Formula; Symmetry; Case; Method; Remark; Result; observed
Ti6C5(110) surface; C2/m, no. 12; 13.1 Å film; DFT-LDA; -; density of states within about 0.2 eV of the Fermi level 0.432 states/eV per atom; -
CaLaSe2; P4/mmm, no. 123; -; r²SCAN+SOC; -; density of states within about 0.4 eV of the Fermi level 0.358 states/eV per atom; -
TiPdNiSn(110) surface; F-43m, no. 216; 11.0 Å film; r2SCAN meta-GGA; -; "mean distance to the nearest neighbour 2.610 Å; distance between the film's outermost nuclei 9.235 Å; shortest distance between two atoms 2.507 Å"; -
Sr2Pd(100) surface; I4/mcm, no. 140; 14.9 Å film; r2SCAN meta-GGA; doubtful; density of states within about 0.2 eV of the Fermi level 0.419 states/eV per atom; -
BaMg2PtAu; I4mm, no. 107; -; PET-MAD-S 1.6 (machine-learned potential); -; "elastic constant C44 26.10 GPa; Poisson's ratio (Hill average) 0.320; longitudinal speed of sound in a polycrystal 3.301 km/s; transverse speed of sound in a polycrystal 1.698 km/s; elastic Debye temperature 196.4 K"; -
NbNi2Si2; I4/mmm, no. 139; -; r2SCAN meta-GGA; -; volume 12.8 Å³/atom; -
Ca3Bi3As2PS3; Cm, no. 8; -; MACE-MPA-0 (machine-learned potential); -; "shear modulus (Hill average) 28.83 GPa; Young's modulus (Hill average) 72.39 GPa; Poisson's ratio (Hill average) 0.256; longitudinal speed of sound in a polycrystal 4.014 km/s; transverse speed of sound in a polycrystal 2.300 km/s; elastic Debye temperature 256.8 K"; -
Zr2Co2Au(101) surface; P4/mbm, no. 127; 10.3 Å film; r2SCAN meta-GGA; -; "mean distance to the nearest neighbour 2.521 Å; distance between the film's outermost nuclei 9.477 Å; shortest distance between two atoms 2.373 Å"; -
NiRh2S4; I41/amd, no. 141; Br_S, 1 in 16; HSE06 hybrid DFT; doubtful: it includes the strain energy of another functional's geometry; substitution energy 0.46 eV; -
AlNbCN; P3m1, no. 156; Nb_i^{×}, 36-atom cell; HISS; -; density of states within about 0.4 eV of the Fermi level 0.174 states/eV per atom; -
Li2CuRhO4; P2/m, no. 10; Al_Cu, 1 in 4; r²SCAN-L; -; "density of states within about 0.4 eV of the Fermi level 0.349 states/eV per atom; spin polarisation near the Fermi level -16.69 %; net spin moment of the cell 3.477 μB; largest spin moment on one atom 0.526 μB"; -
LaOBr; P4/nmm; (100) surface, 12.3 Å film; HSE06 hybrid DFT; -; surface energy 0.68 J/m2; -
VPtS4; C2/m, no. 12; -; r²SCAN+rVV10; -; energy of formation -0.79 eV/atom; -
NiAlP(110) surface; F-43m, no. 216; 3.8 Å film; DFT-LDA; -; calculated band gap 0.00 eV; -
Ag3In; C2/m; -; WC; -; density of states within about 0.4 eV of the Fermi level 0.307 states/eV per atom; -
CaW2B6; Immm; Cl substituting for B (8-fold site), 1 in 18; HISS; -; density of states within about 0.4 eV of the Fermi level 0.198 states/eV per atom; -
NbMoCo6; Pmm2, no. 25; W_Mo, 1 in 4; r²SCAN+rVV10; -; "density of states within about 0.4 eV of the Fermi level 0.848 states/eV per atom; spin polarisation near the Fermi level -41.17 %; net spin moment of the cell 24.74 μB; largest spin moment on one atom 1.385 μB"; -
3R-GaSe; -; Sc_Ga (site 2 of 2), 1 in 14; M08-HX; -; "calculated widest gap near the Fermi level 3.700 eV; calculated gap between filled and empty levels 3.700 eV"; undoped GaSe (R3m): band gap = 2.0 eV
CuC2N3; Cmcm, no. 63; Al_C, 1 in 12; rVV10; -; "net spin moment of the cell 1 μB; largest spin moment on one atom 0.221 μB"; -
Y3Sb2Se; P-3m1; S substituting for Se, 1 in 4; r²SCAN+SOC; -; density of states within about 0.4 eV of the Fermi level 0.293 states/eV per atom; -
Sr2Pd2Ag(100) surface; P4/mbm, no. 127; 18.5 Å film; DFT (PBEsol); -; density of states within about 0.2 eV of the Fermi level 0.459 states/eV per atom; -
Hf3AlN; Cmcm, no. 63; Ru_Hf (15-fold site), 1 in 18; DFT (PBEsol); -; substitution energy 1.54 eV; -
GeSi2O6(010) surface; C2/c, no. 15; 11.1 Å film; HSE06 hybrid DFT; -; surface energy 2.04 J/m2; -
LiH2N; C2/c, no. 15; two-dimensional crystal, 1 layer; DFT-LDA; -; ionization energy 4.53 eV; -
La2WN4(001) surface; Fddd, no. 70; 9.8 Å film; r²SCAN+SOC; doubtful: it includes the strain energy of another functional's geometry; surface energy 1.03 J/m2; -
Sc4Si2TeSe; P2/m, no. 10; -; HSE06 hybrid DFT; doubtful: it includes the strain energy of another functional's geometry; energy of mixing from Sc2SiTe and Sc2SiSe in the R-3m structure 17.03 meV/atom; -
HfTi2Al4; I4/mmm; (101) surface, 8.3 Å film; r²SCAN+SOC; -; surface energy 1.84 J/m2; -
Ti4Rh4As3P; P-43m, no. 215; -; DFT (PBEsol); -; bulk modulus 177 GPa; -
ordered Ta0.5Nb0.5W3(010) surface; Imm2, no. 44; 6.7 Å film; r2SCAN meta-GGA; -; surface energy 3.45 J/m2; -
Ti2TaW3N6; Pmm2, no. 25; Vac_N^{×} (next to 2 Ti and 4 W), 24-atom cell, from the pure elements; r2SCAN meta-GGA; -; defect formation energy 3.47 eV; -
Au5Zn2Ga2; C2/m; (100) surface, 13.8 Å film; HSEsol; doubtful: it includes the strain energy of another functional's geometry; surface energy 0.90 J/m2; -
CsTaP2O8; C2/m, no. 12; Si_P, 1 in 6; HSE06 hybrid DFT; -; "calculated widest gap near the Fermi level 2.934 eV; calculated gap between filled and empty levels 2.269 eV; net spin moment of the cell 1 μB; largest spin moment on one atom 0.734 μB"; -